Calculated properties

Crystal & Space group & Case & Theory & Remark & Result & lab value \\
\hline
RbAuCl$_{4}$ & No. 15 & S atom occupying a Cl lattice site (4-fold site), on 1 of 24 sublattice sites & HSE06 & - & unit cell dimension a 12.59 Å; cell parameter along the b axis 6.053 Å; lattice parameter c 10.37 Å; avg. dopant–NN distance 2.255 Å; relative change in mean atomic volume 0.737 % & - \\
Sr$_{2}$Ir$_{5}$Ge$_{4}$ & No. 69 & neutral Ir-site vacancy (site 2 of 3), 33 atoms per supercell, pure elements as reference & LDA & doubtful: it includes the strain energy of another functional's geometry & ΔE$_{f}$ 1.04 eV & - \\
TiSn$_{4}$S$_{5}$Se$_{5}$ & No. 8 & 2D sheet, 2L & LDA & doubtful & E$_{vac}$ − E$_{CBM}$ 5.87 eV & - \\
Ta$_{2}$VRu$_{5}$ & No. 55 & - & r2SCAN & - & unit cell dimension a 5.344 Å; cell parameter along the b axis 10.34 Å; lattice parameter c 4.226 Å; calculated density 13.06 g cm⁻³; ⟨d$_{NN}$⟩ 2.551 Å; minimum distance between any two atoms 2.480 Å & - \\
FeRh$_{5}$Pt$_{4}$ & No. 123 & (110) facet, 7.7 Å thick film & PET-OMat-S (machine-learned potential) & not the ground state & surface energy 2.20 J m⁻² & - \\
ordered CoGa$_{0.5}$Al$_{0.5}$ & - & slab cut parallel to the (110) plane, approximately 8 Å thick, with Mn on the outermost Al sites & HSE06 & - & net magnetic moment μ 0.99 μ_B/atom & - \\
LaYAl$_{2}$ & No. 123 & In atom occupying an Al lattice site, on 1 of 16 sublattice sites & PBEsol & - & ΔE$_{sub}$ -0.22 eV & - \\
Ti$_{3}$AlO & No. 63 & (110) facet, 11.6 Å thick film & WC & doubtful: it includes the strain energy of another functional's geometry & surface energy 2.39 J m⁻² & - \\
Tl$_{2}$HgGeTe$_{4}$ & No. 121 & - & HSE06 & - & V/N 32.9 Å^3/atom & volume = 30.85 Å³/atom (175 K, diffraction) \\
La$_{3}$NOS$_{2}$ & No. 12 & Se atom occupying a S lattice site (6-fold site), on 1 of 8 sublattice sites & r2SCAN+SOC & doubtful: it includes the strain energy of another functional's geometry & ΔE$_{sub}$ 0.24 eV & - \\
Ti$_{2}$MoAl & No. 123 & - & HSEsol+SOC & - & average DOS within approximately ±0.2 eV of the Fermi level 0.446 states/eV per atom; Fermi velocity averaged over the Fermi surface 4.722 10⁵ m/s & - \\
BaSr$_{2}$Ga$_{2}$Si$_{2}$ & - & slab cut parallel to the (010) plane, about 12 Å thick, orientation given in the ordered crystal's axes, with calcium in place of the outermost barium & HISS & - & average DOS within approximately ±0.2 eV of the Fermi level 0.348 states/eV per atom & - \\